{"formula": "NiPTa", "sg": "#62", "xc": "r²SCAN", "computed energy gap [eV]": 0.00}
{"formula": "Ca2CdAs2", "sg": "Cmc21", "measured": "band gap 1.0 eV (UV/vis absorption)", "xc": "HSE06+D3", "computed energy gap [eV]": 1.49}
{"formula": "AlGeRe", "sg": "#129", "xc": "HSE", "computed energy gap [eV]": 0.75}
{"formula": "CCaO5Te", "sg": "#61", "xc": "HSE", "computed energy gap [eV]": 5.48}